DFT results

At the HISS level, Sn substituting for Se (site 1 of 3) in MgCu2SiSe4 in Pmn21 (6.25% Sn) (remark: doubtful: this method may have relaxed the cell to another structure than the given one) shows a calculated largest E_g near the Fermi energy of 1.690 eV and a calculated energy of the lowest unoccupied state relative to the highest occupied state of 1.690 eV.
In experiments on undoped GaN (zincblende, F-43m), the band gap is 3.3 eV (0 K, direct). According to r²SCAN+rVV10, a substitutional Cr impurity at the Ga site (CrGa) in beta-gallium nitride (3.7% Cr) has a calculated largest E_g near the Fermi energy of 1.430 eV and a calculated energy of the lowest unoccupied state relative to the highest occupied state of 0.000 eV.
In the lab, undoped CdAs2 (I4122) shows a band gap of 1.0 eV (approximate value, crystalline). At the revTPSS level, Cu substituting for Cd in CdAs2 in I4122 (1 in 8) shows a calculated largest E_g near the Fermi energy of 0.365 eV and a calculated energy of the lowest unoccupied state relative to the highest occupied state of 0.000 eV.
At the DD-r²SCANH level, a neutral O interstitial (O_i) in Na2B2Se7 in P-1 (44-atom cell) shows a calculated largest E_g near the Fermi energy of 2.865 eV and a calculated energy of the lowest unoccupied state relative to the highest occupied state of 2.865 eV.
At the vdW-DF3-opt1 level, a substitutional Sn impurity at the P site (SnP) in SrIn2P2 in R-3m (1 in 14) (remark: doubtful: the k-points may have missed a band edge, or a crossing of bands) shows a calculated largest E_g near the Fermi energy of 0.238 eV.
According to r2SCAN meta-GGA, BeCdSSe in P3m1 has a calculated largest E_g near the Fermi energy of 1.579 eV and a calculated energy of the lowest unoccupied state relative to the highest occupied state of 1.579 eV.
Experimentally, undoped CaMoO4 (I41/a) has a band gap of 3.87 eV (powder, optical band gap). According to HSE06 hybrid DFT, a neutral Mo-site vacancy (VMo) in calcium molybdate (CaMoO4) in I41/amd (48-atom cell) has a calculated largest E_g near the Fermi energy of 2.769 eV, a calculated energy of the lowest unoccupied state relative to the highest occupied state of 2.769 eV, a total spin moment per cell of 6 Bohr magnetons and a largest local spin magnetic moment μ_spin of 1.428 Bohr magnetons.
Measurements on undoped Ta2O5 (phase not stated) find a band gap of 3.85 eV (crystalline). According to HISS, a substitutional As impurity at the O site (AsO) (site 1 of 3) in tantalum pentoxide (Ta2O5) in Pmmn (2.5% As) has a calculated largest E_g near the Fermi energy of 2.213 eV, a calculated energy of the lowest unoccupied state relative to the highest occupied state of 2.213 eV, a total spin moment per cell of 1 Bohr magnetons and a largest local spin magnetic moment μ_spin of 0.467 Bohr magnetons.
According to DFT-LDA, Ba2CdH6 in I4/mmm has a calculated largest E_g near the Fermi energy of 1.027 eV and a calculated energy of the lowest unoccupied state relative to the highest occupied state of 1.027 eV.
At the HSE06 hybrid DFT level, a 2D slab of nickel diselenide (NiSe2) shows a calculated largest E_g near the Fermi energy of 0.513 eV and a calculated energy of the lowest unoccupied state relative to the highest occupied state of 0.513 eV.
Experimentally, undoped Cu2CdGeSe4 (wurtz-stannite, Pmn21) has a band gap of 1.2 eV (300 K, direct). At the HSE06 hybrid DFT level, a substitutional Te impurity at the Se site (TeSe) (site 3 of 3) in orthorhombic copper cadmium germanium selenide (1 in 16) (remark: doubtful) shows a calculated largest E_g near the Fermi energy of 0.959 eV.
At the DD-PBE0 level, Cd3HgS4 in Pm shows a calculated largest E_g near the Fermi energy of 1.711 eV and a calculated energy of the lowest unoccupied state relative to the highest occupied state of 1.711 eV.
According to r²SCAN+D3(BJ), Zn substituting for B in Ba2SrB2O6 in R-3m (1 in 8) has a calculated largest E_g near the Fermi energy of 3.869 eV and a calculated energy of the lowest unoccupied state relative to the highest occupied state of 0.000 eV.
At the HSE12 level, SnSi11 in C222 shows a calculated largest E_g near the Fermi energy of 1.258 eV and a calculated energy of the lowest unoccupied state relative to the highest occupied state of 1.258 eV.
According to DSH, a neutral Mn-site vacancy (VMn) in ilmenite-type sodium manganese trichloride (30-atom cell) (remark: doubtful) has a calculated largest E_g near the Fermi energy of 3.832 eV.
According to B1WC, Sn6SiO8 in I-4m2 has a calculated largest E_g near the Fermi energy of 2.319 eV and a calculated energy of the lowest unoccupied state relative to the highest occupied state of 2.319 eV.
According to r2SCAN meta-GGA, Sb substituting for Te in Sr2OTe in Cmcm (1 in 8) has a calculated largest E_g near the Fermi energy of 1.043 eV and a calculated energy of the lowest unoccupied state relative to the highest occupied state of 0.533 eV.
Measurements on InPO4 (Cmcm) find a band gap of 4.5 eV (orthorhombic). At the DFT (PBEsol) level, CrVO4-type indium phosphate in Cmcm shows a calculated largest E_g near the Fermi energy of 2.516 eV and a calculated energy of the lowest unoccupied state relative to the highest occupied state of 2.516 eV.
According to M05, neutral interstitial As (As_i) in GaAlAs2 in Pm (48-atom cell) (remark: doubtful) has a calculated largest E_g near the Fermi energy of 1.641 eV and a calculated energy of the lowest unoccupied state relative to the highest occupied state of 1.641 eV.
At the r2SCAN meta-GGA level, a substitutional S impurity at the O site (SO) in Cs3TeO3F3 in R3 (1 in 9) shows a calculated largest E_g near the Fermi energy of 2.780 eV and a calculated energy of the lowest unoccupied state relative to the highest occupied state of 2.780 eV.
At the HSE06 hybrid DFT level, a substitutional Ge impurity at the Ga site (GeGa) in AgGaSTe in Cc (1 in 8) (remark: doubtful) shows a calculated largest E_g near the Fermi energy of 0.704 eV.
When LaVO4 (monoclinic monazite, P21/c) is measured, the band gap is 3.5 eV (powder). At the HSE06 hybrid DFT level, tetragonal lanthanum vanadate in I41/amd shows a calculated largest E_g near the Fermi energy of 4.546 eV and a calculated energy of the lowest unoccupied state relative to the highest occupied state of 4.546 eV.
As measured, MgZnO2 (alloy, P63mc) has a band gap of 4.5 eV (film). According to DD-RSH-CAM, MgZnO2 in P-421m has a calculated largest E_g near the Fermi energy of 5.508 eV and a calculated energy of the lowest unoccupied state relative to the highest occupied state of 5.508 eV.
At the N12 level, neutral vanadium on the La site in La2ZnVO6 in R-3 (30-atom cell) shows a calculated largest E_g near the Fermi energy of 1.484 eV and a calculated energy of the lowest unoccupied state relative to the highest occupied state of 0.000 eV.